First-principles data

We ran GFN1-xTB (tight binding) on ordered In₀.₂₅Ga₀.₅Al₀.₂₅As (R3m) (-2% uniaxial strain along [0001]) and found that its volume per atom is 23.5 Å3/atom.

In experiments on MnZn (Pm-3m), the volume is 14.47 Å³/atom (diffraction). When MnZn (Pm-3m) is calculated with RPBE (remark: doubtful), the volume per atom is 14.7 Å3/atom.